Crystal; Symmetry; Case; Method; Result; observed
cerium telluride (CeTe₃); Cmcm; -; PBE; ΔH_f -1.0 eV atom⁻¹; -
potassium telluride (K₂Te); Fm-3m; at the r2SCAN+rVV10 geometry; HISS; computed smallest valence-to-conduction band separation at the same k-point 3.32 eV; -
B2 TiCo; -; -; RPBE; unit cell dimension a 3.013 Å; a = 2.988 Å (cubic)
LiCrGe2O6; P21/c; -; HSE06+D3; "elastic tensor component C33 185 GPa; elastic tensor component C44 65.5 GPa; elastic tensor component C66 74.4 GPa"; -
Cs₂CdGe₃Se₈; P2₁2₁2₁; -; r2SCAN+D4; ΔH_f -0.7 eV atom⁻¹; -
CoPt₃ intermetallic; Pm-3m; -; LAK; "elastic tensor component C33 268 GPa; elastic tensor component C44 108 GPa; elastic tensor component C66 108 GPa"; C44 102 GPa (L12 ordered (Cu3Au type), single crystal, 300 K, inelastic neutron scattering)
Ru2Ge3; P-4c2; -; r2SCAN0; ΔH_f -0.5 eV atom⁻¹; -
rutile-type FeF₂; -; -; PBE0; ΔH_f -2.6 eV atom⁻¹; formation enthalpy -711.6 kJ/mol, or -2.458 eV/atom (298 K)
half-Heusler HfCoSb; -; -; OFR2; computed smallest valence-to-conduction band separation at the same k-point 1.99 eV; -
europium iridium silicide (EuIr₂Si₂); I4/mmm; -; AM05; "longitudinal sound speed 5.04 km s⁻¹; shear wave velocity 3.00 km s⁻¹; Debye temperature 387 K"; Debye temperature 270 K (single crystal, calorimetric, low-temperature specific heat)
InSb₂Se₄Br; C2/m; -; LDA; average volume per atom 26 Å³ per atom; volume 27.35 Å³/atom (293 K, diffraction)
cubic perovskite CaTiO₃; -; -; vdW-DF3-opt2; ΔH_f -3.3 eV atom⁻¹; CaTiO3 (Pnma): formation enthalpy -1660.6 kJ/mol (298 K)
MoBr3; Pmmn; -; vdW-DF-cx; "unit cell dimension a 5.985 Å; lattice constant b 11.420 Å; unit cell dimension c 6.608 Å"; a = 6.06, b = 11.423, c = 6.595 Å (diffraction, on the paper's own axes)
magnesite (MgCO₃); -; -; HSE06+D3; average volume per atom 9 Å³ per atom; volume 9.31 Å³/atom (diffraction)
Rb₂Zn₃(SeO₃)₄; P2₁/c; -; vdW-DF-cx; ΔH_f -1.3 eV atom⁻¹; -
B1 KCl; -; -; vdW-DF-cx; "polycrystalline shear modulus G 9.72 GPa; isotropic Young's modulus 24.5 GPa; Poisson's ratio of a randomly oriented polycrystal 0.259; elastic tensor component C11 42.2 GPa; elastic tensor component C12 4.3 GPa; elastic tensor component C13 4.3 GPa"; shear modulus 9.4 GPa (295 K, Voigt-Reuss-Hill average of measured elastic constants), Young's modulus 25 GPa (cubic, polycrystal, 293 K), Poisson's ratio 0.29 (rocksalt), C11 40 GPa (NaCl type, single crystal), C12 6.9 GPa (295 K)
2MC-Sb₅O₇I; -; -; LAK; average volume per atom 21 Å³ per atom; volume 19.20 Å³/atom (diffraction)
alpha-Zn₃P₂; -; -; optB88-vdW; ΔH_f -0.2 eV atom⁻¹; formation enthalpy -165.3 kJ/mol (298 K)
PtHg₂ intermetallic; P4/mmm; -; PBE+D3; "longitudinal sound speed 3.07 km s⁻¹; shear wave velocity 1.43 km s⁻¹; Debye temperature 167 K"; Debye temperature 167 K (tetragonal, from recoil-free fraction, two-phase HgPt + Hg2Pt sample, 199Hg Mössbauer spectroscopy)
antifluorite Be₂B; -; -; rev-vdW-DF2; B_0 147 GPa; bulk modulus 126 GPa (ceramic, ultrasonic velocity)
hcp Ru; P63/mmc; -; PBE+D3; "longitudinal sound speed 7.04 km s⁻¹; shear wave velocity 4.12 km s⁻¹; Debye temperature 571 K"; longitudinal speed of sound 6728 m/s (polycrystal, 293 K), transverse speed of sound 3740 m/s (hcp), Debye temperature 600 K (hexagonal, approximate)
delta-AlO(OH); Pmn2₁; -; r2SCAN; average volume per atom 7 Å³ per atom; volume 7.05 Å³/atom (diffraction)
cubic Laves phase GdRh₂; -; -; r2SCAN0; average volume per atom 17 Å³ per atom; -
penroseite (NiSe₂); -; -; LAK; ΔH_f -0.4 eV atom⁻¹; formation enthalpy -109 kJ/mol (give or take 0.044, at 298 K)